Computed values

SevenNet-0 (machine-learned potential) predicts that Cd2 S3 Se1 Zn2 (space group #160) has a lowest zone-centre optic mode frequency (negative when imaginary) of 36.15 1/cm.
HSE03 predicts that a (0 1 0)-oriented Cu3 Ni2 Pt1 surface (space group #8) (3.9 Å thick film) (remark: doubtful) has a magnetic moment of 0.29 μB per atom.
MACE-MPA-0 (machine-learned potential) gives Ba2 O8 Sn3 (space group #12) a bulk modulus K of 92 GPa.
HSE06 gives Ba on the La site (Ba_La) (6-fold site) in La4 O12 Ti3 (space group #148) (1 out of 12) (remark: doubtful: the k-mesh, or the interpolation on it, may be too coarse) a computed largest Eg near the Fermi energy of 4.639 eV. Measurements on La4 O12 Ti3 (R-3) find an optical gap of 3.9 eV (at an unstated temperature, from a diffuse-reflectance Tauc plot, on a powder).
r2SCAN predicts that a (0 1 0)-oriented In2 Ir1 La1 surface (space group #63) (5.1 Å thick film) has a surface energy of 0.97 J/m^2.
TM gives a neutral Ni vacancy (V_Ni) in Al1 Ni3 (space group #194) (nickel-rich, 24 atoms/cell) (remark: doubtful: it includes the strain energy of another functional's geometry) a formation energy of 1.88 eV.
HSE06 gives a (1 0 0)-oriented Ag1 Ba1 Sb1 surface (space group #109) (4.7 Å thick film) an electron affinity of 1.50 eV.
LDA gives a (1 0 0)-oriented Be1 Hg1 S2 surface (space group #31) (5.5 Å thick film) an ionization energy of 6.29 eV.
EV93 predicts that Ir7 Rh3 (space group #2) has a D(E) averaged from about 0.4 eV below to about 0.4 eV above EF of 1.098 states/eV per atom.
HSE06 gives a (0 0 1)-oriented Al12 Ru1 surface (space group #204) (11.2 Å thick film) a D(E) averaged from about 0.2 eV below to about 0.2 eV above EF of 0.291 states/eV per atom.
r2SCAN+SOC predicts that ceria (CeO2) (space group #225) has a cell volume per atom of 13.4 Å³ per atom. Experimentally, it has a volume of 13.18 Å³/atom (298 K, diffraction).
r2SCAN predicts that O5 V1 W1 (space group #15) has a formation energy from the elements of -2.37 eV atom⁻¹.
r2SCAN gives neutral Sr on the Cs site (Sr_Cs) in Bi2 Cs2 Mg1 Sr1 (space group #115) (24-site supercell) a mean radial displacement of the defect's first coordination shell (positive outward) of -0.063 Å and a maximum change in position of a host atom of 0.187 Å.
TM gives W substituting for Nb in NbMo5 (space group C2/m) (1 in 6) (remark: doubtful: it includes the strain energy of another functional's geometry) an energy of substitution of 0.23 eV.
r2SCAN predicts that CoAl2Si2 (space group C2/m) has a cell volume per atom of 13.9 Å³ per atom.
HSE06 predicts that neutral interstitial H (H_i) in As2 Ba1 Mn1 O8 (space group #12) (36-site supercell) (remark: not the ground state) has a maximum change in position of a host atom of 0.437 Å.